Computed values

GGA-PBE run on LaPt2B [P6222], no spin finished: computed band gap = 0.0 eV
r²SCAN+U run on CoMg2O4 [Fd-3m, No. 227] finished: volume = 10 Å³/atom
r²SCAN+rVV10 run on Br4LiSc [P2, No. 3] finished: formation energy = -1.9 eV/atom
r²SCAN+U run on MnO3Rb2 [C2/c, No. 15] finished: density = 4.34 g/cm³, energy above competing phases = 75 meV/atom
r²SCAN run on Ni3Sc2Si5 [Ibam, No. 72] finished: volume = 14 Å³/atom
GGA-PBE run on Sc3Co4Al [I4/mmm] finished: volume = 14 Å³/atom
r²SCAN+U run on O4Sr2V [I4/mmm, No. 139] finished: bulk modulus = 136 GPa, shear modulus = 78 GPa, Young's modulus = 196 GPa
r²SCAN run on Be2P2Zr [P6_3/mmc, No. 194] finished: bulk modulus = 128 GPa, shear modulus = 71 GPa, Young's modulus = 180 GPa
r²SCAN+D4 run on C4OS5 [P21] finished: volume = 19 Å³/atom [observed: C4OS5 (Pc): volume 18.66 Å³/atom (294 K, diffraction)]
r²SCAN run on MnNi4P [Pmn2_1, No. 31] finished: magnetic moment = 0.9 μB/atom
r²SCAN+U+rVV10 run on CaMn2Br6 [Pnnm] finished: magnetic moment = 0.0 μB/atom
r²SCAN+rVV10 run on Si6C8N3F15 [P3] finished: computed band gap = 0.2 eV
r²SCAN run on Gd2MnOs3 [P6_3/mmc, No. 194] finished: formation energy = -0.3 eV/atom
r²SCAN run on Na2FeO4 [Cmcm] finished: formation energy = -1.5 eV/atom [observed: Na2FeO4 (phase not stated): formation enthalpy -251 kcal/mol]
vdW-DF-cx run on S2SmTl [R-3m, No. 166] finished: density = 6.58 g/cm³, energy above competing phases = -10 meV/atom
r²SCAN+rVV10 run on Cs3Ge2Cl9 [P3m1] finished: volume = 29 Å³/atom
HSEsol run on AgAlSi2P4 [I-4] finished: magnetic moment = 0.0 μB/atom
r²SCAN+U run on FeScF6 [R-3] finished: computed band gap = 4.2 eV
r²SCAN run on O3-NaScO2 [R-3m] finished: formation energy = -3.1 eV/atom
r²SCAN+rVV10 run on Cs2TcBr6 [Fm-3m] finished: volume = 33 Å³/atom
r²SCAN+U run on CoLi2O4Ra [I-42m, No. 121] finished: volume = 14 Å³/atom
r²SCAN run on ArO6Si3 [R-3m, No. 166] finished: formation energy = -2.7 eV/atom
r²SCAN+rVV10 run on GeTe2Tl [C2/c, No. 15] finished: magnetic moment = 0.0 μB/atom
GGA-PBE run on Cs2LiGdI6 [P63mc] finished: largest atomic moment = 6.91 μB, magnetisation = 0.16 T, lead of parallel spins over the best other order = 0.0 meV per magnetic atom
r²SCAN+D4 run on C2Cl5N [P3m1, No. 156] finished: volume = 27 Å³/atom
r²SCAN run on Ti3Re3Ge2Si [P-62m] finished: density = 11.03 g/cm³, energy above competing phases = -72 meV/atom, cohesive energy = 6.14 eV/atom, states at Fermi level = 0.24 per eV per atom
r²SCAN+U run on K2CoPdF6 [R-3] finished: formation energy = -2.4 eV/atom
r²SCAN run on Cu5Ni2O8 [Immm, No. 71] finished: magnetic moment = 0.1 μB/atom
an optimally tuned hybrid (PBE-based) run on O2Sc2Se [P6_3/mmc, No. 194] finished: tuned share of exact exchange at short range = 34.5 %, spread of the Wannier function that it's tuned on = 2.43 Å²
GGA-PBE run on Al2HO4Pt [R-3m, No. 166] finished: volume = 9 Å³/atom
r²SCAN+U fit to orders, mean field run on Ag2MnO8SrV2 [C2/c, No. 15] finished: mean-field Curie temperature by the fit to orders = 8 K
r²SCAN+U run on Bi2CoFeO6 [Cm, No. 8] finished: volume = 13 Å³/atom